Simulation summary

formula; space group; case; theory; remark; result; experiment
tetragonal AsAu₂CuSe₄; I-42m, no. 121; -; r²SCAN; -; volume 24.2 Å³/atom; -
CsK3S2; P-4m2; -; r²SCAN; -; calculated band gap 2.35 eV; -
Li2CdSnTeSe3; Cm; -; MACE-MPA-0 (machine-learned potential); -; energy of formation -0.74 eV/atom; -
Mg3Ti2; R-3m; -; SevenNet-l3i5 (machine-learned potential); -; "elastic constant C44 10.18 GPa; Poisson's ratio (Hill average) 0.415; longitudinal speed of sound in a polycrystal 4.963 km/s; transverse speed of sound in a polycrystal 1.891 km/s; elastic Debye temperature 234.2 K"; -
Ba3Cu2AgO6; C2/m; -; PBEsol; -; energy of formation -1.62 eV/atom; -
cubic Cu₄Mg₃Zr; Im-3m, no. 229; -; r²SCAN; -; energy of formation 0.01 eV/atom; -
LiMgCuSn; F-43m; on the lattice of LiMgPtSn; revTPSS; -; "density of states within about 0.2 eV of the Fermi level 0.180 states/eV per atom; mean Fermi velocity 8.213 10⁵ m/s"; -
orthorhombic GaScTe₃; Cmc2₁, no. 36; -; rVV10; -; lowest optical phonon at the zone centre (negative if imaginary) 33.49 cm⁻¹; -
hexagonal SiZnZr; P-6m2, no. 187; -; r²SCAN; -; volume 16.6 Å³/atom; -
L12 Pd₃Sn; Pm-3m, no. 221; -; HSE06; without LO-TO splitting; top optical phonon 200 cm-1; -
orthorhombic Cu₂GeSTe₂; Imm2, no. 44; -; r²SCAN; -; volume 23.8 Å³/atom; -
2H-TaSe2; P63/mmc; -; HSE06+D3(BJ); -; volume 20.7 Å³/atom; volume 21.58 Å³/atom (diffraction)
tetragonal CuMgSc₂; P4/mmm, no. 123; -; r²SCAN; -; energy of formation -0.17 eV/atom; -
monoclinic GePbSnTe₃; Cc, no. 9; -; HSE06; -; energy of formation -0.25 eV/atom; -
monoclinic ordered ZnTe₀.₇₅Se₀.₂₅; Cm, no. 8; -; r²SCAN; -; energy of formation -0.49 eV/atom; -
Sr2GeSe4; Ama2; -2.25% biaxial strain in the (001) plane; PBEsol; -; "lowest optical phonon at the zone centre (negative if imaginary) 38.77 cm⁻¹; mean electronic relative permittivity 6.693; long-wavelength refractive index (mean over directions) 2.587"; -
tetragonal AgMg₃Ru₂; P4/mmm, no. 123; -; PBEsol; -; "elastic constant C13 75.13 GPa; elastic constant C33 150.4 GPa; elastic constant C44 59.78 GPa; largest spin moment on one atom 0.645 μB; Drude plasma energy (mean over directions) 4.642 eV; Drude plasma energy (in the basal plane) 4.829 eV"; -
MoN; P63/mmc; +1.2% biaxial strain in the (10-10) plane; rMS-RPBEl; -; volume 10.2 Å³/atom; unstrained MoN (P63mc): volume 10.01 Å³/atom (diffraction)
tetragonal CaLa₂RhSr; P4/mmm, no. 123; -; r²SCAN; -; "lattice constant a 5.615 Å; lattice constant c 6.018 Å; density 4.449 g/cm³; mean distance to the nearest neighbour 3.080 Å"; -
monoclinic Ag₂BiTe₄Y; P2/m, no. 10; at the lattice parameters of Na₂YBiTe₄; r²SCAN; doubtful; "mean electronic relative permittivity 15.62; long-wavelength refractive index (mean over directions) 3.952"; -
orthorhombic ordered Nb₀.₅Ta₀.₅W₀.₅Mo₀.₅; Pmmm, no. 47; -; PBEsol; -; "Poisson's ratio (Hill average) 0.346; longitudinal speed of sound in a polycrystal 5.079 km/s; transverse speed of sound in a polycrystal 2.463 km/s; elastic Debye temperature 324.4 K"; -
YSc2In2N5; Cm; -; rMS-RPBEl; doubtful: it includes the strain energy of another functional's geometry; energy of formation -0.85 eV/atom; -
half-Heusler CoSnV; -; -; PBEsol; without LO-TO splitting; top optical phonon 268 cm-1; -
Mg2Zn2S3Te; P3m1; -; PET-OMAD-S (machine-learned potential); -; bulk modulus 56 GPa; -